DFT (PBE) predicts that GeO<sub>2</sub> [Pccn] (+4.5% biaxial strain in the (001) plane) has a cell volume per atom of 17 Å3/atom. As measured, unstrained GeO2 (P42/mnm) has a volume of 9.26 Å³/atom (diffraction). SevenNet-0 (machine-learned potential) predicts that TaNbS<sub>5</sub> [I4mm] has a cell volume per atom of 34 Å3/atom. PET-OMat-S (machine-learned potential) predicts that In<sub>3</sub>Ga<sub>2</sub>AlP<sub>6</sub> [C2] has a cell volume per atom of 24 Å3/atom. PBEsol+D3(BJ) gives CdAlS<sub>2</sub>Cl [P2/m] a cell volume per atom of 21 Å3/atom. DFT (PBE) predicts that Zn<sub>4</sub>SbB<sub>3</sub>O<sub>10</sub> [Cm] has a cell volume per atom of 12 Å3/atom. PET-MAD-S 1.6+D3(BJ) (machine-learned potential) predicts that ZnSnO<sub>3</sub> [R3m] has a cell volume per atom of 12 Å3/atom. SevenNet-l3i5 (machine-learned potential) gives SnGeSi2Se8 [Imm2] a cell volume per atom of 24 Å3/atom. MACE-MPA-0 (machine-learned potential) gives CuFe [P-6m2] (-2% biaxial strain in the (10-10) plane) a cell volume per atom of 12 Å3/atom. PET-MAD-S 1.6+D3(BJ) (machine-learned potential) predicts that zinc-blende GaSb [F-43m] has a cell volume per atom of 28 Å3/atom. DFT-LDA gives AgCu<sub>2</sub>Pb [F-43m] a cell volume per atom of 16 Å3/atom. DFT (PBEsol) predicts that MoSiC2 [P63mc] (at 5 GPa) has a cell volume per atom of 11 Å3/atom. DFT (PBE) gives fcc Pd a cell volume per atom of 15 Å3/atom. Experiment gives it a volume of 14.75 Å³/atom (diffraction). GFN1-xTB (tight binding) predicts that ordered Ge<sub>0.25</sub>Si<sub>0.75</sub> [Imm2] has a cell volume per atom of 23 Å3/atom. DFT (PBEsol) gives RbYS<sub>2</sub> [R-3m] (-2% biaxial strain in the (11-20) plane) a cell volume per atom of 26 Å3/atom. Experiment gives unstrained RbYS2 (R-3m) a volume of 26.95 Å³/atom (302 K, diffraction). DFT (PBEsol) gives CrP [P6<sub>3</sub>/mmc] a cell volume per atom of 12 Å3/atom. When CrP (Pnma) is measured, the volume is 12.47 Å³/atom (diffraction). LAK gives PbTiO<sub>2</sub>S [Pmm2] (at 6 GPa) a cell volume per atom of 16 Å3/atom.